r2SCAN+D3(BJ) run on monoclinic C₂MnO₆ (P2₁/c), spin polarization neglected finished: energy referenced to the solution from a ferromagnetic initial guess = 2482 meV per Mn atom
HSE06@PBE run on trigonal AlGa₃N₄ (P3m1), -0.5% (0001) biaxial strain finished: theoretical minimum direct energy gap = 3.872 eV [experiment: AlGa3N4 (alloy, P63mc): band gap 3.95 eV (film, 106 nm, 300 K, spectroscopic ellipsometry)]
PBE run on cubic CaHg₅ (F4̄3m), fixed CaGa₅ cell finished: average nearest-neighbor distance ⟨d_NN⟩ = 2.956 Å, mean first-shell distance at the Hg site = 3.003 Å
LDA run on NaTaN2 (R-3m), +3% biaxial strain in the (0001) plane finished: volume = 12 A^3/atom
SevenNet-l3i5 (machine-learned potential) run on GeSi5N8 (I-4), +1.5% biaxial strain in the (001) plane finished: strain energy per atom = 4.844 meV/atom, mean in-plane stress (negative in compression) = 5.152 GPa
PBE+D4 run on Al2SeS (P63mc) finished: volume = 23 A^3/atom
PBE+D3(BJ) run on VPtSe2Te2 (P2/m) finished: volume = 22 A^3/atom
PBEsol run on monoclinic AlInO₃ (Cm), biaxially strained by +1.6% in the (010) plane, cell otherwise fixed finished: m_e* = 0.25 m_0
PBEsol+U run on Sr2ZrTiO6 (P4mm), at 4 GPa finished: theoretical minimum direct energy gap = 2.805 eV
PET-OMAD-S (machine-learned potential) run on hexagonal Hf₂MoN₄Zr (P6̄m2), P6̄m2 ordered phase, 0% dissimilar pairs finished: E_f = -1.3 eV atom⁻¹
PBE run on orthorhombic Pb₃Si₅ (Pmm2) finished: average DOS within approximately ±0.2 eV of the Fermi level = 0.232 states/eV per atom
PBE+D3(BJ) run on AlB5P6 (Amm2) finished: a-axis length = 6.824 Å, lattice constant b = 3.283 Å, c-axis length = 17.51 Å, mass density = 2.260 g cm⁻³, average nearest-neighbor distance ⟨d_NN⟩ = 1.884 Å